| formula | space group | theory | remark | calculated E_gap [eV] | experiment |
|---|---|---|---|---|---|
| MgF2 (magnesium fluoride) | I4_1/amd | HSE06 | - | 9.52 | MgF2 (P42/mnm): band gap = 12.2 eV |
| KBaHg2Sn2 intermetallic | P-3m1 | r2SCAN | - | 0.00 | - |
| Ba2(O2)F2 | C2/m | r²SCAN+rVV10 | - | 3.81 | - |
| AgBiO2 | R-3m | HSE06 | - | 1.84 | - |
| Hf7O10F8 | P2/m | HSE06 | - | 5.70 | - |
| Na2O2 (sodium peroxide) | P6/m | HSE06 | - | 2.88 | - |
| SrZnO2 (strontium zinc oxide) | Pnma | HSE06 | - | 3.85 | SrZnO2 (Pnma): band gap = 3.95 eV (nanostructure, optical absorption edge) |
| LiYF4 (yttrium lithium fluoride) | P4/nbm | HSE06 | - | 9.74 | LiYF4 (scheelite, I41/a): band gap = 10.3 eV (single crystal) |
| Li6TiSi2O9 | Cmc2_1 | HSE06 | - | 5.50 | - |
| Ba2PdTe | R-3m | HSE06 | - | 1.10 | - |
| SbAsO4 | Pnma | DD-r²SCANH with spin-orbit coupling | - | 5.92 | - |
| ThSeS | P2_1/m | HSE06 | - | 3.40 | - |
| RbAc2CuTeSe3 | Cc | r2SCAN | - | 2.13 | - |
| BeGeO3 | C2/m | DD-r²SCANH with spin-orbit coupling | - | 6.59 | - |
| AgFeSe2 (silver iron selenide) | Pmc2_1 | HSE06 | - | 1.61 | AgFeSe2 (phase not stated): band gap = 0.3 eV |
| Cs2Te3 | Cmc21 | HSE06 | - | 1.21 | - |
| KVO3 | Pbcm | HSE06 | - | 4.62 | band gap = 3.1 eV (powder, 295 K, diffuse reflectance) |
| Cs2K2ZnP2 (cesium potassium zinc phosphide) | R-3m | HSE06 | - | 1.70 | - |
| Ba2ZnWO6 | Fm-3m | HSE06 | - | 4.59 | - |
| Li4Ba3Sb4 (lithium barium antimonide) | Immm | r²SCAN+rVV10 | - | 0.00 | - |
| BaCuInSe3 (barium copper indium selenide) | Cmcm | HSE06 | - | 0.81 | - |
| KAs4O6I | P6/mmm | HSE06 | - | 3.63 | - |
| SmOCl | R-3m | r²SCAN+rVV10 | 4f levels left out | 4.53 | SmOCl (tetragonal layered, DyOCl-type, P4/nmm): optical gap = 4.74 eV (powder, diffuse reflectance spectroscopy) |
| CsNaLi3Cl5 (cesium sodium lithium chloride) | Pm | HSE06 | - | 6.49 | - |
| Be2AlAsSe2 | Pmn21 | r²SCAN+rVV10 | - | 1.67 | - |
| BaGa2Se4 (barium gallium selenide) | Cccm | HSE06 | - | 2.81 | - |
| MgRhSb | F-43m | r2SCAN | - | 0.00 | - |
| RbCl5 | Cm | HSE06 | - | 3.60 | - |
| Zr2Tc | I4/mmm | r2SCAN | - | 0.00 | - |
| Ba2PbO3 (barium lead oxide) | Immm | HSE06 | - | 3.01 | - |
| TlNdS2 (thallium neodymium sulfide) | R-3m | HSE06 | 4f levels left out | 2.16 | - |
| MoPb12S2 (molybdenum lead sulfide) | P-3m1 | r²SCAN+rVV10 | - | 0.00 | - |